Computed values

## SrHgPBr (space group Pmm2)
MACE-MPA-0 (machine-learned potential) results
energy of formation: -0.9 eV/atom

## PbCdS2 (space group R3m), at 6 GPa
PBE results
change in volume: -11.71 %

## Pt2GeSi (space group Pmn21), +2% biaxial strain in the (010) plane, other dimensions held
PBE results
density of states at the Fermi level: 0.247 states/eV per atom

## Ti₂CoCu (space group P4/mmm)
AM05 results
remark: doubtful: it includes the strain energy of another functional's geometry
energy of formation: -0.2 eV/atom

## Sr2HfRuO6 (space group I4/m), +3.38% shear strain between [110] and [001]
PBE results
remark: doubtful: the cells may differ in a second way, such as a distortion that only some of them made, so their differences needn't come from the stated change
mean distance to the nearest neighbour: 2.128 Å
shortest distance from O to its first shell of neighbours: 1.998 Å
longest distance from O to its first shell of neighbours: 2.073 Å

## BaBrI (space group F4̄3m), at 8 GPa
PBEsol results
remark: without LO-TO splitting
top optical phonon: 140 cm-1

## Nb₂Ru₃Co₃ (space group P4̄m2)
PET-OMat-S (machine-learned potential) results
lowest optical phonon at the zone centre (negative if imaginary): 131.0 cm⁻¹

## Hf₄PtZn (space group C2/m)
PBEsol results
volume: 19 Å³/atom

## InGaAsSb (space group R3m)
PBEsol results
lattice constant a: 4.313 Å
lattice constant c: 21.12 Å
density: 5.581 g/cm³
mean distance to the nearest neighbour: 2.547 Å

## Sc₄In₃YN₈ (space group Pm)
r2SCAN results
hole mass (harmonic mean over directions): 0.628 m_e

## KCrP₂O₇ (space group C2)
PBEsol results
remark: doubtful
mean electron mass: 2.38 m_e

## MgZn₂O₃ (space group P6₃mc), +3% biaxial strain in the (10-10) plane, other dimensions held
PBE+D3 results
computed band gap: 1.3 eV
observed: MgZn2O3 (alloy, P63mc): band gap 3.99 eV (film, optical transmission)

## FeSi-type AlPt
PBEsol results
energy of formation: -1.1 eV/atom
observed: formation enthalpy -47.95 kcal/mol (298 K)

## Ag6TeSe5 (space group P3m1), -1.5% biaxial strain in the (0001) plane
PBE results
volume: 26 Å³/atom

## GaSbSe₃, two-dimensional (2D) nanosheet
PBEsol results
remark: doubtful
electron affinity: 4.6 eV

## Ti₂GaAl (space group Pmmm), -1% biaxial strain in the (001) plane
PBE results
strain normal to the (001) plane: 0.813 %